Computed values

crystal; space group; system; measured; method; remark; formation energy from the elements [eV atom⁻¹]
BaLaCuS3; P21/m; -; -; r2SCAN; -; -1.97
NbVRu3Ge2; R3m; 1/1 SL; -; TM; doubtful: it includes the strain energy of another functional's geometry; -0.46
FeRuN4; P21212; 2 + 2 superlattice; -; r2SCAN; doubtful; 0.26
PdSeS; P2_12_12_1; -; -; r2SCAN; doubtful: it includes the strain energy of another functional's geometry; -0.32
PdAgAuSe; Amm2; 1 + 1 superlattice; -; PBEsol; -; -0.05
HfRu2Cu; P4/mmm; -; -; LDA; doubtful: it includes the strain energy of another functional's geometry; -0.20
ZrTiGaC; Pm; 1 + 1 superlattice; -; SG4; doubtful: it includes the strain energy of another functional's geometry; -0.78
Po3Bi2; -; 2D sheet; -; rev-vdW-DF2; -; -0.04
Nb5Mn; Cmmm; -; -; PBEsol; -; -0.01
CoRuCuAl2; Pmn2_1; 2/2 SL; -; PET-OMat-S (machine-learned potential); -; -0.35
TiRu2; Cmmm; -; -; optB88-vdW; doubtful: it includes the strain energy of another functional's geometry; -0.29
Mg2HgAs2; P3m1; -; -; HSE06; -; -0.42
L21 MnCo2Sn; -; -; formation enthalpy = -62.41 kJ/mol (powder, 298 K, high-temperature direct synthesis calorimetry); RPA@PBEsol; doubtful: it includes the strain energy of another functional's geometry; -0.15
Ti3Ag3Pt2; R-3m; 1/1 SL; -; HSE06; doubtful: it includes the strain energy of another functional's geometry; -0.19
MgZr2In; P4/mmm; -; -; r2SCAN; -; -0.25
TmPdSb; F-43m; -; -; MACE-MPA-0 (machine-learned potential); -; -1.11
Cd2ZnHgS4; Pm; 1/1 SL; -; r2SCAN; -; -0.67
Hf2Ti2Te3Se3; P-1; 2/2 SL; -; SevenNet-l3i5 (machine-learned potential); -; -1.00
LiNbFePb; F-43m; -; -; rSCAN; doubtful: it includes the strain energy of another functional's geometry; 0.15
Ba4Cu3Ag3; P2/m; 1/1 SL; -; TM; doubtful: it includes the strain energy of another functional's geometry; 0.09
MnCoFe2Al8; P4/mmm; 1/1 SL; -; HSE06; -; -0.10
marcasite-type ruthenium dinitride; -; -; -; PBEsol; -; 0.13
V5Pt; Cmmm; -; -; HSE06; -; -0.37
CuAlBr4 (copper(I) tetrabromoaluminate); I-4; -; -; revTPSS; doubtful: it includes the strain energy of another functional's geometry; -0.88